triclinic C10H14O4Pt (P-1) | HSE06 hybrid DFT | computed bandgap: 3.5 eV
monoclinic V2PtS6 (C2/m) | PBEsol+DMFT | max. long-lived d moment (PM state): 0.087 μ_B | largest instantaneous d-shell magnetic moment: 1.752 μ_B | mass enhancement m*/m: 1.065
Hf2MnPt9 (I4/mmm) | DFT (PBEsol) (remark: not the ground state) | density of states N(E) averaged over approximately EF ± 0.4 eV: 0.554 states/eV per atom | degree of spin polarisation around EF: 20.66 % | largest atomic spin magnetic moment: 4.038 μ_B
CsLi2I3 (P-4m2) | AM05 | average volume per atom: 39 Å^3/atom
BaSiSe3 (C2/m) | HSE06 hybrid DFT | computed minimum vertical band gap: 3.305 eV
tetragonal Pt6FeCr (P4/mmm), +0.8% biaxial strain parallel to (110) | r2SCAN meta-GGA | average volume per atom: 15 Å^3/atom
tetragonal Ta2Y3N5O2 (I4/mmm) | MACE-MPA-0 (machine-learned potential) | lowest zone-center optical phonon frequency (negative if imaginary): -145.5 cm^-1
monoclinic Ba2GeSe4 (P21/m), +3% biaxial strain parallel to (100) | r2SCAN meta-GGA | a-axis lattice constant: 6.907 Å | b-axis lattice constant: 7.354 Å | c: 9.477 Å | density: 4.868 g/cm3 | average nearest-neighbor distance: 2.625 Å | shortest Ge–neighbor distance in the first coordination shell: 2.349 Å; vs expt.: Ba2GeSe4 (P21/m): a = 6.996, b = 7.094, c = 9.174 Å (diffraction structure determination, on the paper's own axes)
monoclinic PtVS4 (P2/m) | r2SCAN meta-GGA | density of states N(E) averaged over approximately EF ± 0.2 eV: 0.416 states/eV per atom | degree of spin polarisation around EF: 67.66 % | largest atomic spin magnetic moment: 1.305 μ_B
Co6HfTaTiSi6 (Fmm2), at 15 GPa | r2SCAN meta-GGA | largest Co–ligand distance in the first coordination shell: 2.174 Å | volume strain εV: -6.015 %
monoclinic Al5InAs5Sb (Cm), +0.8% uniaxial strain parallel to [010] | r2SCAN meta-GGA | average volume per atom: 25 Å^3/atom
LaVMnP2 (I-4m2) | PET-OMat-S (machine-learned potential) | Hill-averaged shear modulus GH: 41.13 GPa | E_VRH: 105.9 GPa | C11: 123.0 GPa | C12: 55.42 GPa | C13: 66.95 GPa | C33: 123.9 GPa